Simulation summary

When tetragonal intermetallic LaCo9Pt2 [P4/mbm] is calculated with DFT (PBE), the cell length a is 8.212 Å and the c-axis length is 4.791 Å.
When tetragonal BaCd2PAs [P4mm] is calculated with BLYP, the calculated smallest direct gap is 0.577 eV.
We ran r2SCAN meta-GGA on tetragonal HfNbCN [P4/mmm] (remark: without LO-TO splitting) and found that its ω_max(Γ) is 568 1/cm.
When rhombohedral InBAsBi [R3m] (on the lattice of InBAsSb) is calculated with PBE+D3(BJ) (remark: doubtful), the near-Fermi-level density of states (DOS, window half-width ≈ 0.2 eV) is 0.052 states/eV per atom.
We ran DFT (PBE) on cubic Li6HgCl8 (lithium mercury chloride) [Fm-3m] and found that its Hill shear modulus is 14.84 GPa, its VRH-averaged elastic modulus E is 37.47 GPa, its single-crystal elastic constant C11 is 39.44 GPa, its single-crystal elastic constant C12 is 19.77 GPa and its single-crystal elastic constant C44 is 19.54 GPa.
We ran DFT (PBE) on orthorhombic ordered Hf0.75Zr0.25O2 [Amm2] (+1% uniaxial strain along [001], other dimensions held) and found that its average nearest-neighbor distance is 2.063 Å, its min. O–1NN distance is 2.058 Å and its largest O–ligand distance in the first coordination shell is 2.076 Å.
We ran DFT-LDA on orthorhombic InGaAlSb3 (indium gallium aluminum antimonide) [Imm2] and found that its volume is 30.3 Å^3/atom.
When trigonal Mg2Co2Ta2O9 (magnesium cobalt tantalum oxide) [P-3c1] is calculated with r2SCAN meta-GGA, the net magnetization is 0.40 μB per atom.
When LaSiGeTaO8 [I-4m2] (+0.75% biaxial strain in the (100) plane) is calculated with DFT (PBE), the volume is 12.8 Å^3/atom.
When monoclinic SnTiS2Se2 [P2/m] is calculated with PBE+D3(BJ), the volume is 21.9 Å^3/atom.
We ran MACE-MPA-0 (machine-learned potential) on L12 LaSn3 [Pm-3m] and found that its bulk modulus B0 is 52 GPa. As measured, it has a bulk modulus of 51.5 GPa (295 K, from elastic constants of the neutron phonon dispersion).
We ran DFT (PBEsol) on trigonal SiC [P3m1] and found that its volume is 10.4 Å^3/atom. As measured, SiC (27-layer polytype, R3m) has a volume of 10.34 Å³/atom (diffraction).
We ran PET-OMat-S (machine-learned potential) on trigonal In6AsSb5 [P3m1] (+3% biaxial strain in the (0001) plane, other dimensions held) and found that its strain energy is 17.26 meV per atom and its avg. in-plane stress (+ = tension) is 2.388 GPa.
We ran r2SCAN meta-GGA on NaMgF3 [Pm-3m] and found that its volume is 11.8 Å^3/atom. In experiments on NaMgF3 (Pnma), the volume is 11.29 Å³/atom (300 K, diffraction).
We ran PET-OMat-S (machine-learned potential) on tetragonal GeBiSbTe4 [I-4m2] (at 0.5 GPa) and found that its volume is 32.8 Å^3/atom.
We ran DFT-LDA on NiZnO4 [Amm2] (on the lattice of NiCdO4) and found that its near-Fermi-level density of states (DOS, window half-width ≈ 0.2 eV) is 0.570 states/eV per atom and its largest single-site spin moment (m_max) is 0.001 Bohr magnetons.
When rock-salt AgCl is calculated with DFT (PBE), the calculated smallest direct gap is 2.886 eV. When AgCl (Fm-3m) is measured, the smallest direct gap is 5.15 eV.
We ran DFT (PBE) on SrHfAu8Sb4 [C2/m] and found that its near-Fermi-level density of states (DOS, window half-width ≈ 0.4 eV) is 0.417 states/eV per atom.
We ran PBE+D3(BJ) on wurtzite ZnS (remark: doubtful: it includes the strain energy of another functional's geometry) and found that its formation energy from the elements is -0.87 eV/atom. Experimentally, ZnS (zinc blende, F-43m) has a formation enthalpy of -49.2 kcal/mol (298 K).
When anticotunnite Na2S is calculated with DFT (PBE), the formation energy from the elements is -1.05 eV/atom. Experimentally, Na2S (cubic, Fm-3m) has a formation enthalpy of -372 kJ/mol (298 K).
When monoclinic InGaAl2O6 (indium gallium aluminum oxide) [Cm] (+0.75% shear strain between [001] and [010]) is calculated with DFT (PBEsol), the direction-averaged hole mass mh (harmonic mean) is 4.163 m_e, the strain energy is 0.063 meV per atom and the τ_shear is 0.249 GPa.
We ran PBE+D3(BJ) on rhombohedral CdSnPSb [R3m] and found that its volume is 30.0 Å^3/atom.
When cubic AgTaO3 (silver tantalum oxide) [Pm-3m] is calculated with DFT (PBEsol), the CBM effective mass is 0.32 m_e.
When hexagonal intermetallic KAu5 [P6/mmm] is calculated with DFT (PBEsol), the near-Fermi-level density of states (DOS, window half-width ≈ 0.2 eV) is 0.217 states/eV per atom.